Formula  Symmetry  Case  Theory  Remark  Result  lab value
Cl6 Cr1 Mg1 Rb1  P312, no. 149  cell parameters taken from RbMgCrBr6  HLE16  doubtful  hole effective mass (harmonic mean over directions) 7.260 mₑ  -
MgCoPb  P4/nmm  -  DFT-PBEsol  without LO-TO splitting  highest phonon wavenumber at q = 0 (without LO–TO splitting) 261 cm⁻¹  -
Co7 Sn1  Fm-3m, no. 225  -  optB88-vdW+SOC  -  average DOS within approximately ±0.2 eV of the Fermi level 1.378 states/eV per atom; maximum local spin moment 1.679 μ_B; largest single-atom μ_orb (magnitude) 0.084 μ_B  -
Co4 Pd1 Pt3  P4mm, no. 99  spin polarisation off  HSEsol  -  calculated energy gap 0.00 eV  -
wurtzite ZnTe  -  +2% uniaxial deformation along [11-20]  HSE12s  -  calculated minimum direct band gap 2.236 eV; hole effective mass (harmonic mean over directions) 0.328 mₑ  ZnTe (P63mc): band gap = 2.3 eV (nanostructure, micro-photoluminescence of single nanowires at room temperature); unstrained ZnTe (phase not stated): hole mass = 0.6 m_e (300 K, zincblende and wurtzite not distinguished)
Ag1 Ga2 Ta1  P4/mmm, no. 123  -  DFT-r2SCAN  -  elastic modulus C13 109.5 GPa; elastic modulus C33 215.0 GPa; elastic modulus C44 54.05 GPa; Poisson's ratio (Hill) 0.327; vL (polycrystal) 4.473 km s⁻¹; transverse acoustic velocity vT in polycrystalline form 2.267 km s⁻¹  -
As2 Cd1 La1 Li1  P3m1, no. 156  biaxial ε∥ = +1.5%, (0001) plane  SCAN  -  electron effective mass 0.20 mₑ  -
Cd1 Hg2 Te3  I4/mmm, no. 139  -  SevenNet-0 (machine-learned potential)  -  average volume per atom 29.2 Å^3/atom  -
C2 Cr1 N2 Nb3  P3m1, no. 156  ↑↓↑↓ spin stacking of (10-10) planes  DFT-PBEsol  -  net magnetization 0.00 μB/atom  -
C3 P2 Ta5  R-3m, no. 166  -  DFT-HSE06  -  calculated energy gap 0.00 eV  -
Cs1 Na2 Se4 Ta1  I-42m, no. 121  -  DFT-r2SCAN  -  bulk elastic modulus 20 GPa  -
Ca2LuPt7P3  I-4m2  -  HSEsol  -  average DOS within approximately ±0.4 eV of the Fermi level 0.235 states/eV per atom  -
C1 Mn2  Pnnm, no. 58  ++−− spin pattern  OFR2  -  net magnetization 0.00 μB/atom  -
C1 Ge6 Si6 Sn1  R3m, no. 160  -  MACE-MPA-0 (machine-learned potential)  -  polycrystalline shear modulus in the Voigt-Reuss-Hill approximation 34.39 GPa; E_VRH 89.35 GPa; elastic modulus C11 125.3 GPa; elastic modulus C12 48.63 GPa; elastic modulus C13 43.77 GPa; elastic modulus C33 144.0 GPa  -
stannite Cu2ZnSiTe4  I-42m  +2.4% biaxial strain in the (001) plane  DFT-HSE06  -  calculated energy gap 0.99 eV  unstrained Cu2ZnSiTe4 (tetragonal, I-42m): band gap = 1.47 eV
Se  Cmme, no. 67  at p = 1.5 GPa  r2SCAN+rVV10  -  average volume per atom 27.2 Å^3/atom  Se (P21/c) at ambient pressure: volume = 30.13 Å³/atom (diffraction)
AuSi4Sb2  C2/m  +1% biaxial strain in the (001) plane  mBEEF  -  average DOS within approximately ±0.2 eV of the Fermi level 0.324 states/eV per atom  -
2H-TaS2  P63/mmc  -0.5% biaxial strain in the (0001) plane  optB88-vdW  -  average DOS within approximately ±0.2 eV of the Fermi level 0.802 states/eV per atom; strain energy Es 0.730 meV per atom; mean in-plane stress σ∥ (positive = tensile) -1.351 GPa  -
Au3 Pd1 Sr4  Pmm2, no. 25  -  MACE-MPA-0 (machine-learned potential)  -  polycrystalline shear modulus in the Voigt-Reuss-Hill approximation 17.41 GPa; E_VRH 45.03 GPa; Poisson's ratio (Hill) 0.293; vL (polycrystal) 2.853 km s⁻¹; transverse acoustic velocity vT in polycrystalline form 1.544 km s⁻¹; Debye characteristic temperature from elastic data 165.5 K  -
Al2 Cd1 O4  Imma, no. 74  biaxial ε∥ = +1.5%, (001) plane  DFT-HSE06  -  average volume per atom 10.7 Å^3/atom  -
Al7 Co2 Ni3 Pt2  P4/mmm, no. 123  cell parameters taken from Ir2Pt2Ni3Al7  MACE-MPA-0 (machine-learned potential)  -  polycrystalline shear modulus in the Voigt-Reuss-Hill approximation 49.29 GPa; E_VRH 131.9 GPa; elastic modulus C11 185.7 GPa; elastic modulus C12 103.8 GPa; elastic modulus C13 124.0 GPa; elastic modulus C33 149.4 GPa  -
FeSi-type RhSn  -  at p = 4.5 GPa  DFT-r2SCAN  -  lattice parameter a 5.116 Å; ρ 10.99 g/cm³; mean distance to the closest neighbouring atom 2.683 Å; shortest bond length from Sn to its first coordination sphere 2.683 Å; longest Sn–neighbour distance in the first coordination sphere 3.172 Å; relative volume variation -2.543 %  RhSn (FeSi type, P213) at ambient pressure: a = 5.13 Å
K2 Ni1 O4 Pb1  P2/m, no. 10  -  DFT-r2SCAN  -  net magnetization 0.25 μB/atom  -
In4AlN4Sb  R3m  -  r2SCAN+rVV10  -  calculated energy gap 0.00 eV  -
S1 Zn1  P3m1, no. 156  biaxial ε∥ = -2.4%, (11-20) plane  DFT-r2SCAN  -  lattice parameter a 3.761 Å; unit cell dimension c 30.37 Å; ρ 4.257 g/cm³; mean distance to the closest neighbouring atom 2.303 Å; shortest bond length from S to its first coordination sphere 2.299 Å; longest S–neighbour distance in the first coordination sphere 2.323 Å  unstrained S1 Zn1 (wurtzite, P63mc): density = 4 g/cm³ (293 to 298 K)
Zr2CoZn  P4/mmm  on the lattice of Ti2CoZn  DFT-HSE06  -  average DOS within approximately ±0.2 eV of the Fermi level 0.518 states/eV per atom; mean carrier speed at the Fermi energy 3.988 10⁵ m/s  -
C4 O1 Ti5  R-3m, no. 166  -  HISS  -  calculated energy gap 0.00 eV  -
Ge2 Nb1 Si2 W1  C2/m, no. 12  biaxial ε∥ = -0.8%, (001) plane  DFT (LDA)  -  average volume per atom 14.3 Å^3/atom  -
Cd1 Ni1 O2  Pmmm, no. 47  -  TASK  -  calculated energy gap 0.94 eV  -
Co2 Cu1 V1 Zr2  P2_1/m, no. 11  -  r2SCAN+rVV10  -  average DOS within approximately ±0.4 eV of the Fermi level 0.983 states/eV per atom; relative energy vs. C2/m ordering -15.27 meV per atom  -
S1 Te1  P1, no. 1  -  WC  -  calculated minimum direct band gap 0.732 eV  -
Y3C2  R-3m  -  DFT-r2SCAN  -  ΔEf -0.49 eV per atom  -